Calculations on 1T-hafnium diselenide with rev-vdW-DF2 yield a C33 of 38.79 GPa, a C44 of 11.54 GPa and a VRH Poisson's ratio of 0.216.

With DFT (PBEsol), we obtain for Cu2 Ga1 O4 Sc1 (P3̄m1) a C33 of 440.7 GPa, a C44 of 22.92 GPa, a VRH Poisson's ratio of 0.353, a longitudinal sound speed in the polycrystalline material of 6.401 km/s, an aggregate shear-wave velocity VS of 3.054 km/s and a θD from elastic constants of 449.2 K.

With DFT (PBEsol), we obtain for 6H-zinc selenide (started as P63mc) a C33 of 120.1 GPa, a C44 of 24.41 GPa, a total energy per atom referenced to the wurtzite (B4) structure of -1.98 meV/atom, a VRH Poisson's ratio of 0.308, a longitudinal sound speed in the polycrystalline material of 4.402 km/s and an aggregate shear-wave velocity VS of 2.319 km/s. In the lab, ZnSe (F-43m) shows a Poisson's ratio of 0.28 (polycrystal, CVD), a longitudinal speed of sound of 4.58 km/s and a transverse speed of sound of 2.46 km/s.

Calculations on Cd2 S1 Te1 (P3m1) with DFT (r2SCAN) yield a C33 of 80.19 GPa, a C44 of 12.51 GPa, a VRH Poisson's ratio of 0.358, a longitudinal sound speed in the polycrystalline material of 3.575 km/s, an aggregate shear-wave velocity VS of 1.682 km/s and a θD from elastic constants of 181.0 K.

Calculations on AgCuI2 (P3m1) with GFN1-xTB (tight binding) yield a C33 of 77.71 GPa and a C44 of 10.12 GPa.

With DFT (PBE), we obtain for Cs1 I2 K1 (R3̄m) (at 2 GPa) a C33 of 24.20 GPa, a C44 of 14.38 GPa, a VRH Poisson's ratio of 0.350, a longitudinal sound speed in the polycrystalline material of 2.673 km/s, an aggregate shear-wave velocity VS of 1.285 km/s and a θD from elastic constants of 120.0 K.

With DFT (PBEsol), we obtain for Ge1 Si5 (P3m1) a C33 of 186.7 GPa, a C44 of 54.59 GPa, a VRH Poisson's ratio of 0.225, a calculated Vickers hardness (empirical relation) of 9.123 GPa, a longitudinal sound speed in the polycrystalline material of 7.685 km/s and an aggregate shear-wave velocity VS of 4.577 km/s.

With DFT (PBEsol), we obtain for Li7 Nb1 O6 (R3) a C33 of 178.1 GPa, a C44 of 75.87 GPa, a VRH Poisson's ratio of 0.250, a longitudinal sound speed in the polycrystalline material of 7.555 km/s, an aggregate shear-wave velocity VS of 4.361 km/s and a θD from elastic constants of 689.6 K.

With DFT (PBE), we obtain for Al2 As3 In1 (P3m1) a C33 of 121.4 GPa, a C44 of 29.98 GPa, a VRH Poisson's ratio of 0.263, a calculated Vickers hardness (empirical relation) of 5.143 GPa, a longitudinal sound speed in the polycrystalline material of 4.973 km/s and an aggregate shear-wave velocity VS of 2.818 km/s.

With vdW-DF2, we obtain for Au5 Sb1 (R32) a C33 of 113.7 GPa and a C44 of 19.24 GPa.

With DFT (PBEsol), we obtain for Li1 Sb1 Te2 (R3̄m) a C33 of 49.74 GPa, a C44 of 22.32 GPa, a VRH Poisson's ratio of 0.243, a longitudinal sound speed in the polycrystalline material of 3.322 km/s, an aggregate shear-wave velocity VS of 1.936 km/s and a θD from elastic constants of 212.2 K.

Calculations on Bi1 K2 Mg2 Sb1 (P4mm) with DFT (PBE) yield a C33 of 31.48 GPa and a C44 of 10.81 GPa.

Calculations on wurtzite zinc telluride (P6₃mc) with DFT (LDA) yield a C33 of 108.4 GPa, a C44 of 20.68 GPa, a VRH Poisson's ratio of 0.299, a longitudinal sound speed in the polycrystalline material of 3.877 km/s, an aggregate shear-wave velocity VS of 2.076 km/s and a θD from elastic constants of 229.8 K. When ZnTe (F-43m) is measured, the Poisson's ratio is 0.3 (isotropic average of measured elastic constants), the longitudinal speed of sound is 3.8 km/s (298 K) and the Debye temperature is 220 K (from elastic constants, from measured elastic constants).

Calculations on Al3NP2 (P3m1) with DFT (r2SCAN) yield a C33 of 252.5 GPa, a C44 of 49.81 GPa, a VRH Poisson's ratio of 0.281, a calculated Vickers hardness (empirical relation) of 8.343 GPa, a longitudinal sound speed in the polycrystalline material of 8.393 km/s and an aggregate shear-wave velocity VS of 4.630 km/s.

With DFT (r2SCAN), we obtain for Ga1 In2 N3 (P3m1) a C33 of 307.1 GPa, a C44 of 54.48 GPa, a VRH Poisson's ratio of 0.313, a calculated Vickers hardness (empirical relation) of 9.804 GPa, a longitudinal sound speed in the polycrystalline material of 5.994 km/s and an aggregate shear-wave velocity VS of 3.127 km/s.

Calculations on As2 Cd1 K4 (R3̄m) (on the lattice of K4ZnAs2) with DFT (PBEsol) yield a C33 of 42.53 GPa, a C44 of 3.99 GPa, a VRH Poisson's ratio of 0.332, a longitudinal sound speed in the polycrystalline material of 3.262 km/s, an aggregate shear-wave velocity VS of 1.635 km/s and a θD from elastic constants of 165.9 K.